Calculated properties

* BaSrAlNbO6 (F-43m), (110) surface plane: r²SCAN ionization potential 6.21 eV
* Ti2Si2O7 (C2/m), (110) surface plane: r²SCAN ionization potential 4.50 eV
* HgZr(BO3)2 (R-3), (01-12) surface plane: r²SCAN ionization potential 7.63 eV
* Li2CrO4 (R-3), (21-31) surface plane, spin-unpolarized: r2SCAN+U ionization potential 7.12 eV
* Sr2SeF2 (P-3m1), (01-11) surface plane: r²SCAN ionization potential 4.55 eV
* HfO2 (Pa-3), (111) surface: r²SCAN ionization potential 7.56 eV
* AlRhO3 (R3c), (11-20) surface plane: r²SCAN ionization potential 5.74 eV
* Sr3Al2Ge3O12 (Ia-3d), (110) surface plane: r²SCAN ionization potential 5.55 eV
* CaCdO2 (I41/amd), (100) surface plane: r²SCAN ionization potential 4.58 eV
* Mg3GeS4 (Cmmm), (201) surface plane: r2SCAN+rVV10 ionization potential 4.78 eV
* LuInF6 (R-3), (01-12) surface plane: r²SCAN ionization potential 9.31 eV
* Ga2S3 (P321), (0001) surface plane: r2SCAN+rVV10 ionization potential 5.61 eV
* Tl2Sc4O7 (C2/m), (001) surface plane: r2SCAN+rVV10 ionization potential 5.31 eV
* Al5GeP4 (I-4), (130) surface plane: PBEsol ionization potential 4.87 eV
* AuAlO2 (R-3m), (01-12) surface: r²SCAN ionization potential 4.72 eV
* AcSe2 (P21/c), (100) surface: r2SCAN+rVV10 ionization potential 5.35 eV
* CsPt2Te3 (R-3m), (0001) surface plane: r2SCAN+rVV10 ionization potential 3.42 eV
* TiVO4(OH) (P-1), (1-11) surface plane: r2SCAN+U+rVV10 ionization potential 7.51 eV
* TlScS2 (R-3m), (0001) surface: r2SCAN+rVV10 ionization potential 4.28 eV
* LiCl·H2O (Pmma), (011) surface plane: r2SCAN+rVV10 ionization potential 6.68 eV
* α-SnS, (100) surface plane: r²SCAN ionization potential 4.73 eV [measured: ionisation energy = 4.71 eV (single crystal, (100) face, XPS valence band edge and secondary electron cutoff)]
* La2IrTa3O12 (P-1), (010) surface plane: r²SCAN ionization potential 4.97 eV
* KBiO3 (R-3), (0001) surface plane: r²SCAN ionization potential 4.71 eV
* AgHgI2 (P-1), (010) surface: r2SCAN+rVV10 ionization potential 6.06 eV